{"compound": "lanthanum tin telluride (La₆SnTe₇)", "space_group": "R3", "method": "r²SCAN+rVV10", "formation energy [eV per atom]": -1.78}
{"compound": "cadmium arsenide (CdAs₂)", "space_group": "I4₁22", "method": "r2SCAN meta-GGA", "mean atomic volume [A^3/atom]": 25.4}
{"compound": "K₈Bi₇SbO₂₄(0001)", "space_group": "R3", "method": "r2SCAN meta-GGA", "surface energy σ [J m⁻²]": 0.26}
{"compound": "AgC2O2", "space_group": "P21/c", "system": "(100) surface", "method": "r²SCAN+rVV10", "ionization potential [eV]": 5.64}
{"compound": "ottemannite Sn₂S₃(001)", "method": "r²SCAN+rVV10", "surface energy σ [J m⁻²]": 0.22}
{"compound": "yttrium platinum silicide (YPt₇Si₆)", "space_group": "R3̄m", "method": "r2SCAN meta-GGA", "formation energy [eV per atom]": -0.72}
{"compound": "intermetallic Lu₂Co₃Ga", "space_group": "P6₃/mmc", "method": "r2SCAN meta-GGA", "formation energy [eV per atom]": -0.35}
{"compound": "copper aluminum iridium oxide (Cu₃Al₂IrO₆)", "space_group": "C2/m", "method": "r²SCAN+U", "shear modulus [GPa]": 71, "Young's modulus of elasticity [GPa]": 190}
{"compound": "perovskite TbCrO₃", "method": "r²SCAN+U", "remark": "4f moments left out", "net spin moment [μB per atom]": 0.00}
{"compound": "Sr2LaCuNi2Te2O12", "space_group": "P21", "method": "r²SCAN+U", "mean atomic volume [A^3/atom]": 12.7}
{"compound": "lithium magnesium chloride (Li₂MgCl₄)", "space_group": "Cmmm", "system": "(201) face", "method": "r²SCAN+rVV10", "surface energy σ [J m⁻²]": 0.31}
{"compound": "magnesium selenide (MgSe)", "space_group": "I4/m", "system": "ion: Mn2+", "method": "a hybrid's calculation of manganese's light (HSE06 ΔSCF on r²SCAN+U's structure, scaled to measurement)", "luminescence energy of divalent manganese [eV]": 1.78}
{"compound": "La2BeGeO6", "space_group": "Fm-3m", "method": "r2SCAN meta-GGA", "compression modulus [GPa]": 201}
{"compound": "CaGe₃₈TcTe₈Se₃₂", "space_group": "P1", "method": "r2SCAN meta-GGA", "computed energy band gap [eV]": 0.80}
{"compound": "Ti₇Ge₁₆WO₄₈", "space_group": "P1", "method": "HSE06 hybrid DFT", "remark": "the magnetic order is undecided", "maximum atomic magnetic moment μ_max [μ_B]": 0.81, "magnetisation μ0M [T]": 0.02}
{"compound": "Cd₂Zn₂PSeSBr", "space_group": "P2₁", "method": "HSE06 hybrid DFT", "computed direct gap Eg^dir [eV]": 2.24}